{"compound": "ScHfCu4", "space_group": "#123", "method": "DFT-PBEsol", "mass per unit volume [g cm⁻³]": 9.07, "energy above the lowest-energy combination of other phases [meV per atom]": 16, "total density of states (TDOS) at E_F [per eV per atom]": 0.50}
{"compound": "NaNi2O4", "space_group": "#11", "method": "r²SCAN+U", "modulus of rigidity [GPa]": 47, "E-modulus [GPa]": 120}
{"compound": "NaBa2SiO4F", "space_group": "I4/mcm", "method": "DFT-r2SCAN", "cell volume per atom [Å^3/atom]": 16.3}
{"compound": "(11-22)-oriented beta-Ta2N surface", "method": "DFT-r2SCAN", "γ_surf [J/m2]": 2.98}
{"compound": "GaSiPN4", "space_group": "R-3", "system": "(21-31) surface", "method": "DFT-r2SCAN", "γ_surf [J/m2]": 2.23}
{"compound": "WSiO5", "space_group": "#85", "method": "DFT-r2SCAN", "formation energy from the elements [eV atom⁻¹]": -2.59}
{"compound": "Cu3Au-type TiPt3", "method": "DFT-r2SCAN", "cell volume per atom [Å^3/atom]": 15.1, "experiment": "volume 14.80 Å³/atom (diffraction)"}
{"compound": "(2 1 1)-oriented 3C-BaRuO3 surface", "method": "DFT-r2SCAN", "electron work function [eV]": 4.05}
{"compound": "SrCuBSe3", "space_group": "#176", "method": "DFT-HSE06", "static ε_r": 7.5}
{"compound": "Ti2TaNbO8", "space_group": "#1", "method": "r²SCAN+U", "lowest zone-centre optical mode frequency [cm-1]": 127}
{"compound": "(0 0 1)-oriented CdIn2SiAs4 surface", "space_group": "#121", "method": "r²SCAN+rVV10", "γ_surf [J/m2]": 0.89}
{"compound": "CsI2Cl5", "space_group": "P-1", "system": "(1-11) surface", "method": "r²SCAN+rVV10", "γ_surf [J/m2]": 0.14}
{"compound": "Y2Zn15Ga2", "space_group": "#166", "method": "DFT-r2SCAN", "modulus of rigidity [GPa]": 63, "E-modulus [GPa]": 154}
{"compound": "MgCdP8", "space_group": "#20", "method": "r²SCAN+rVV10", "cell volume per atom [Å^3/atom]": 19.9}
{"compound": "Tb3O4F", "space_group": "#12", "method": "DFT-r2SCAN", "cell volume per atom [Å^3/atom]": 13.7}
{"compound": "Sc3InO2", "space_group": "#59", "method": "DFT-r2SCAN", "mass per unit volume [g cm⁻³]": 4.34, "energy above the lowest-energy combination of other phases [meV per atom]": 74, "E_coh [eV atom⁻¹]": 5.66, "total density of states (TDOS) at E_F [per eV per atom]": 0.32}